DFT results

RhTiAs in F4̄3m, #216
functional: DFT (r2SCAN)
volume: 16.8 Å³ per atom
lab value: RhTiAs (Pnma): volume = 14.88 Å³/atom (diffraction)

AlZn₂PtY₄ in R3̄m, #166, (112̄0) face, 7.5 Å film
functional: r²SCAN+SOC
density of states within about 0.2 eV of the Fermi level: 0.696 states/eV per atom